| Crystal | Space group | Theory | Remark | Result | lab value |
|---|---|---|---|---|---|
| K2Al2V2O9 | P-3m1 | r2SCAN+U | - | density 2.63 g/cm³; energy above competing phases 85 meV/atom | - |
| K₂Te | P6₃/mmc | r2SCAN meta-GGA | - | formation energy -1.2 eV/atom | - |
| ThNi | Pnma | r2SCAN meta-GGA | - | volume 22 Å³/atom | volume = 21.61 Å³/atom (diffraction) |
| tetragonal SrHfO₃ | I4/mcm | r2SCANh | - | magnetic moment 0.0 μB/atom | - |
| Sc₄TiNi₂Si | Ima2 | DFT (PBE) | - | density 4.25 g/cm³; energy above competing phases 72 meV/atom; cohesive energy 4.94 eV/atom; states at Fermi level 1.07 per eV per atom | - |
| PbIBr | Pnma | r2SCAN+rVV10 | - | shear modulus 11 GPa; Young's modulus 27 GPa | - |
| GdMgAgZn | F-43m | DFT (PBE) | - | shear modulus 24 GPa; Young's modulus 65 GPa | - |
| RbGaS₃ | P2₁/c | r2SCAN+rVV10 | the crystal is unstable | energy given off on taking up O2 4.74 eV per molecule | - |